Simulation summary

TlNbO₃ (P4mm) | r²SCAN | magnetic moment 0.0 μ_B/atom
TaW3TcO15 (P21) | r²SCAN | crystal density 6.19 g cm⁻³ | E_hull (compound itself excluded from the hull) 22 meV atom⁻¹ | energy of cohesion 6.26 eV/atom
Ir₈Zn₄GaSi₃ (P1) | r²SCAN | modulus of rigidity 90 GPa | E-modulus 240 GPa
Na2Si2O5 (Pbcn) | r²SCAN | mean atomic volume 13 Å^3/atom [experiment: Na2Si2O5 (P21/c): volume = 12.80 Å³/atom (diffraction)]
IrPd₂BiSbTe(0 1 3) surface (Pnma) | GGA-PBEsol | surface energy per unit area 0.8 J/m^2
PrRu₂Si₂(0 0 1) surface (P4/nmm) | r²SCAN | surface energy per unit area 1.6 J/m^2
Sc₃Ti₂Ge₃ (P6₃/mcm) | r²SCAN | maximum on-site magnetic moment 0.86 μ_B | magnetization 0.20 T | absolute spin polarisation at the Fermi level 12 % | E(lowest non-FM order) − E(FM) 15 meV per magnetic atom
CuSbTe (C2/m) | vdW-DF3-opt2 | ΔHf 0.1 eV/atom
CsTa₁₄W₂Si₁₆N₄₀ (C2) | r²SCAN | bulk modulus B0 83 GPa
Bi₃Sb₃F₂₂ (P1) | HSE06 | computed Eg (direct) 5.51 eV | computed band-gap energy (incl. SOC) 4.98 eV | E_hull (compound itself excluded from the hull) -8 meV atom⁻¹
CuB₂O₄(1 0 0) surface (I4̄) | r2SCAN+U | E_vac − E_VBM 7.9 eV
BaTa₂O₆ (Pbam) | DD-r2SCANH with spin-orbit coupling | Eg^dir − Eg (DD-r2SCANH) 0.60 eV
BaCu₂Te₂ (Pnma) | r2SCAN+rVV10 | ΔHf -0.9 eV/atom
AcCuSb₂(1 1 2) surface (P4/nmm) | r2SCAN+rVV10 | surface energy per unit area 0.9 J/m^2
ordered In₀.₅Al₀.₅Te (I4/mcm) | HSE06 | computed Eg 0.3 eV
CsLa₂AgSe₄ (R3m) | r2SCAN+rVV10 | minimum anti-site pair energy 0.41 eV
Ga₂AlSe₂S₂ (Pnnm) | r2SCAN+rVV10 | mean atomic volume 23 Å^3/atom
BaAl2C2 (P-3m1) | r2SCANh | mean atomic volume 15 Å^3/atom
Dy₂Ru₂GaSi₃ (P2₁/m) | r²SCAN | mean atomic volume 18 Å^3/atom
AgInSi₂O₆ (C2/c), Al at the Si position | r2SCAN, against HSE06's band edges | acceptor transition level relative to the valence band maximum 1.83 eV | deepest defect energy level (above the VBM or below the CBM, whichever is closer) 1.83 eV
SrAl₃Si (P4/nmm) | GGA-PBEsol | magnetic moment 0.0 μ_B/atom
CuTaN2 (I-42d) | HSE06+D3 | computed Eg 1.2 eV [experiment: CuTaN2 (R-3m): optical gap = 1.5 eV (powder, diffuse reflectance)]
pyrite-type SiO₂ | TASK | computed Eg 6.6 eV [experiment: SiO2 (phase not stated): band gap = 9.0 eV (indirect)]
Ca₄MgS₅ (I4/m) | r²SCAN | clamped-ion permittivity ε∞ computed with the r2SCAN functional 4.69
MgZn₂BeS₄ (Pc) | HISS | band gap calculated with HISS 4.76 eV | computed Eg^dir − Eg (HISS) 0.00 eV
MgPd2Ga (Fm-3m) | r²SCAN | modulus of rigidity 34 GPa | E-modulus 94 GPa
ZrSi₂N₄ (P3̄m1) | HSE06 | computed Eg (direct) 2.33 eV | computed band-gap energy (incl. SOC) 1.93 eV
Cr₂C₆SbTe₂ (P6̄m2) | SCAN | crystal density 4.67 g cm⁻³ | density of states at the Fermi energy 0.18 per eV per atom
Pr₄Th₃Ni₃ (P6₃mc), N interstitial defect | r²SCAN (remark: in a cell of 20 atoms) | N binding energy (one added atom) 2.94 eV | volume change on inserting one N atom 3.6 Å3
Bi₂AlRhO₆ (R3) | HSE06 | computed Eg (direct) 3.06 eV | crystal density 9.11 g cm⁻³ | E_hull (compound itself excluded from the hull) 81 meV atom⁻¹
Fe₄Ir₃Al (Pmmm) | r²SCAN | mean atomic volume 13 Å^3/atom
NiFe2O4 (I-42d) | r²SCAN | ΔHf -1.6 eV/atom [experiment: NiFe2O4 (trevorite, Fd-3m): formation enthalpy = -258.1 kcal/mol]